DFT results

Compound, Symmetry, System, Functional, Remark, Volume [Å³ per atom], experiment
Zn2GaNO2, Cmc21, -, LDA, -, 11.3, -
molybdic oxide, Pbcm, -, r2SCAN, -, 14.2, MoO3 (Pnma): volume = 12.69 Å³/atom (diffraction)
In4Sn, C2/m, -, HSE06, -, 26.8, -
cesium hexafluoroiodate(V), R-3, -1% biaxial strain in the (10-10) plane, vdW-DF3-opt2, -, 18.1, -
Ge5Si, Imm2, -, PBEsol, -, 22.3, -
silver aluminum diselenide, P3m1, -, PET-OMat-S (machine-learned potential), -, 22.0, AgAlSe2 (I-42d): volume = 23.83 Å³/atom (diffraction)
Cs2ZrBr3Cl3, P1, -, PET-OMAD-S (machine-learned potential), -, 32.6, -
Gd2Ir3Ga, R-3m, -, r2SCAN, -, 18.0, -
Na3Ag2AuF6, C2/m, +1.6% biaxial strain in the (001) plane, PBEsol, -, 15.3, -
TaSi, Pnma, -, r2SCAN-L, -, 15.2, -
chalcopyrite copper aluminum telluride, -, -1.5% biaxial strain in the (100) plane, r2SCAN, -, 27.0, -
hcp Ar, P63/mmc, -, HSE06+D3, -, 42.5, -
GeTeSe, P3m1, -, vdW-DF3-opt2, -, 24.3, -
Ga4AlP2As3, R3m, -, GFN1-xTB (tight binding), -, 23.0, -
D019 WCo3, -, -1.5% biaxial strain in the (10-10) plane, BEEF-vdW, doubtful, 11.4, unstrained WCo3 (P63/mmc): volume = 11.69 Å³/atom (diffraction)
La2MgZnN, P4/mmm, -, LDA, -, 21.3, -
BaSrSe2O8, R-3, -, MACE-MPA-0+D3(BJ) (machine-learned potential), -, 15.9, -
ZrRhPdAu, Pmmm, -0.8% uniaxial strain along [010], HSE06, -, 16.1, -
LaCo2GeSi, I4mm, -, PET-OMat-S (machine-learned potential), -, 16.7, -
LiRh6Si4, P-6m2, -, PBEsol, -, 13.8, -
MgLaAgGe2, F222, -, PBEsol, -, 20.9, -
Rb2ZnO2, Ibam, -, PBEsol, -, 18.5, Rb2ZnO2 (P21/c): volume = 21.15 Å³/atom (diffraction)
Sn2ScSbS5, R3m, -, r2SCAN+rVV10, -, 25.0, -
Mg6SO3Se2, P1, +1% biaxial strain in the (100) plane, SevenNet-0 (machine-learned potential), -, 18.3, -
MgY2Rh, P4/mmm, -, r2SCAN, -, 24.0, -
Sn2CP4, Aea2, -, vdW-DF2, -, 28.9, -
Zr4Nb3, I4/mmm, -, HSE06, -, 20.6, -
ordered Ge0.5Si0.5C, P-6m2, +1% uniaxial strain along [11-20], rev-vdW-DF2, -, 15.1, -
ordered CGe3.5Si1.5, P3m1, -, PET-OMat-S (machine-learned potential), -, 18.8, -
Pd2AuIn, P4/mmm, -, HISS, -, 16.6, -
MnP-type PdSi, Pnma, -, HSE06, -, 14.6, volume = 14.51 Å³/atom (diffraction)
ZnAl2GeN4, Pm, -, PET-MAD-S 1.6+D3(BJ) (machine-learned potential), -, 10.8, -